DFT results

tungsten hexachloride [Im-3m], biaxial ε∥ = +0.5%, (001) plane by LDA => volume 31.5 Å³ per atom; vs experimental value: unstrained WCl6 (R-3): volume 25.50 Å³/atom (diffraction)
KNa2BN2 [I4/mmm] by r2SCAN => volume 15.1 Å³ per atom
Nb3ReS4Se4 [P3m1], biaxial ε∥ = +1%, (0001) plane by r2SCAN+D3(BJ) => volume 20.6 Å³ per atom
Ti4NbN5 [C2/m], biaxial ε∥ = +2.25%, (100) plane by PET-OMAD-S (machine-learned potential) => volume 9.8 Å³ per atom